Calculated properties

Ti2Zr2O (P4/mmm, No. 123) | DFT (PBEsol) (remark: without LO-TO splitting) | highest-frequency Γ mode without LO–TO splitting 613 cm^-1
In2Tl2Al3P7 (R3m, No. 160) | DFT (PBEsol) | formation energy -0.20 eV per atom
LaYTa2O8 (P2, No. 3) | HSE06 hybrid DFT | calculated Eg (direct) 5.800 eV | median photon energy hν for optical transitions 10.39 eV
gamma-GeTe (Pnma, No. 62), at 2 GPa | rev-vdW-DF2 | median photon energy hν for optical transitions 1.142 eV
SrAuO2 (P4/mmm, No. 123) | LAK | formation energy -1.67 eV per atom
Bi2S3 (Pccn, No. 56), +2.4% biaxial strain in (001), no Poisson relaxation | HSE06 hybrid DFT | calculated VBM–CBM gap 2.52 eV; vs expt.: unstrained Bi2S3 (Pnma): band gap = 1.3 eV (298 K)
In2PbCl2Br2 (C2/m, No. 12), ε_biax = +1.2% in the (001) plane | rVV10 | cell volume per atom 33.5 Å³/atom
SnSe (P6_3/mmc, No. 194) | r2SCAN meta-GGA | cell volume per atom 27.6 Å³/atom; vs expt.: SnSe (Fm-3m): volume = 27.27 Å³/atom (diffraction)
C7Cl9N (Fdd2) | HSE06+D3(BJ) | calculated Eg (direct) 4.578 eV
ordered HfFeIrAl0.5Ga0.5 (P-4m2, No. 115) | PET-OMat-S (machine-learned potential) | cell volume per atom 14.8 Å³/atom
ordered Mg0.5Hg0.5Se0.5Te0.5 (Pmm2, No. 25), lattice fixed to that of CdHgSeTe | r2SCAN meta-GGA | calculated Eg (direct) 0.723 eV
Cs2Rb2KCuP2 (R-3m) | HSE06 hybrid DFT | cell volume per atom 34.5 Å³/atom
ZnTiF6 (Fm-3m, No. 225), at 16 GPa | HSE06 hybrid DFT | calculated VBM–CBM gap 6.49 eV
V3Te2Se4 (Cm, No. 8), under uniaxial strain of -1% in the [010] direction | PBEsol+DMFT | largest long-lived d-shell local moment in the paramagnetic state 0.537 μB | maximum short-time (τ = 0) d-shell moment 1.956 μB | quasiparticle mass enhancement 1/Z 1.423
WMo2S2Te4 (P3m1, No. 156) | PBEsol+DMFT | largest long-lived d-shell local moment in the paramagnetic state 0.069 μB | maximum short-time (τ = 0) d-shell moment 1.767 μB | quasiparticle mass enhancement 1/Z 1.045
FeSi2 (I4/mmm, No. 139) | HSE06 hybrid DFT | calculated VBM–CBM gap 0.00 eV; vs expt.: FeSi2 (β, Cmce): band gap = 0.85 eV (direct, approximate)
BaMgO2 (P4/mmm) | r2SCAN meta-GGA | density ρ 4.809 g/cm³ | average nearest-neighbor distance 2.537 Å | unit-cell parameter a 3.630 Å | lattice constant c 5.074 Å | Mg-site bond length averaged over the 6 nearest neighbours 2.557 Å
CaBeZn2S4 (I-42m, No. 121) | DFT (PBEsol) | calculated Eg (direct) 2.277 eV
ZrV2O6 (Cm, No. 8), parallel spin alignment | WC | maximum spin magnetic moment on a single atom 0.838 μB
Ti2Al2WRu3 (P4mm, No. 99) | SevenNet-0 (machine-learned potential) | formation energy -0.65 eV per atom
β-SnS, under uniaxial strain of +0.8% in the [010] direction | HSEsol | onset of the high-absorption region (α ≥ 10/μm) 1.572 eV | 589 nm reflectivity 47.44 % | n(589 nm) 4.999 | imaginary part of the refractive index at 589 nm 1.434 | n(193 nm) 1.353 | imaginary part of the refractive index at 193 nm 2.166; vs expt.: unstrained SnS (orthorhombic): refractive index = 3.6 (single crystal, infrared, extrapolated to zero wavelength, excluding lattice and free-carrier parts, infrared reflection)
hexagonal diamond Si (P6_3/mmc, No. 194) | rSCAN | calculated VBM–CBM gap 0.61 eV; vs expt.: band gap = 1.2 eV (4-layer polytype, optical transmission)
PdNb2O6 (C2/m, No. 12) | r2SCAN meta-GGA (remark: doubtful) | hole effective mass (harmonic mean over directions) 2.069 m0
Ru3Ni (Pmm2, No. 25), ε_biax = +0.75% in the (001) plane | r2SCAN meta-GGA | unit-cell parameter a 2.715 Å | b-axis lattice constant 4.212 Å | lattice constant c 4.551 Å | density ρ 11.55 g/cm³ | average nearest-neighbor distance 2.588 Å | shortest Ni–neighbor distance in the first coordination shell 2.576 Å
Pd3Te8 (R-3), at 8 GPa | r2SCAN meta-GGA | cell volume per atom 23.3 Å³/atom
Cu2Te3 (R-3m, No. 166) | rMS-RPBEl (remark: doubtful: it includes the strain energy of another functional's geometry) | formation energy 0.01 eV per atom
SnTaO3 (C2, No. 5) | r2SCANh (remark: doubtful) | calculated VBM–CBM gap 0.35 eV
YAg2Si2 (I4/mmm, No. 139) | SCAN+rVV10 | calculated VBM–CBM gap 0.00 eV
Mo3Co2Ni (P-6m2, No. 187), lattice fixed to that of Mo3Ru2Ni | vdW-DF-cx | calculated VBM–CBM gap 0.00 eV
Pb6CdS7 (I4/mmm, No. 139), ε_biax = -1% in the (001) plane | HSE06 hybrid DFT | calculated Eg (direct) 1.196 eV
ordered Pb2MgSe2.5Te0.5 (P-3m1, No. 164) | vdW-DF3-opt2 | calculated Eg (direct) 0.415 eV
NdNb2Al4 (I4/mmm, No. 139) | PET-OMat-S (machine-learned potential) | C44 60.27 GPa | Poisson's ratio (Voigt–Reuss–Hill average) 0.222 | longitudinal sound speed in the polycrystalline material 5.959 km s⁻¹ | polycrystalline shear wave velocity 3.560 km s⁻¹ | ΘD (elastic) 438.4 K